Computed values

r2SCAN predicts that EuPt2Al2 (P-3m1) has a net spin moment of 0.00 μB per atom.
HSE06 predicts that chalcopyrite CuBSe2 (I-42d) has a calculated direct band gap of 2.39 eV.
HSE06+D3 predicts that monoclinic dibismuth tetroxide (#15) has a calculated direct band gap of 2.63 eV, a calculated density of 9.78 g/cm3 and an energy above the convex hull of competing phases of 8 meV atom⁻¹. In the lab, BiO2 (C2/c) shows an optical gap of 2.0 eV (at an unstated temperature).
r2SCAN+rVV10 gives cubic Au3NbTe4 (#215) a calculated density of 8.30 g/cm3.
r2SCAN+U gives rhombohedral FeLuO3 (#161) a calculated density of 8.01 g/cm3 and an energy above the convex hull of competing phases of 38 meV atom⁻¹. When FeLuO3 (Pnma) is measured, the density is 8.46 g/cm³ (single crystal, X-ray density, X-ray diffraction).
r2SCAN+rVV10 predicts that orthorhombic NaS2SeTl (#36) has an average volume per atom of 24.4 Å3/atom.
vdW-DF-cx predicts that hexagonal LuSe2Tl (#194) has a net spin moment of 0.00 μB per atom.
PBE gives CaBe2Ge2-type As2Pt2Sr a calculated density of 10.17 g/cm3, an energy above the convex hull of competing phases of 41 meV atom⁻¹, a cohesive energy E_c of 4.48 eV/atom and an electronic density of states at the Fermi level N(E_F) of 0.61 per eV per atom.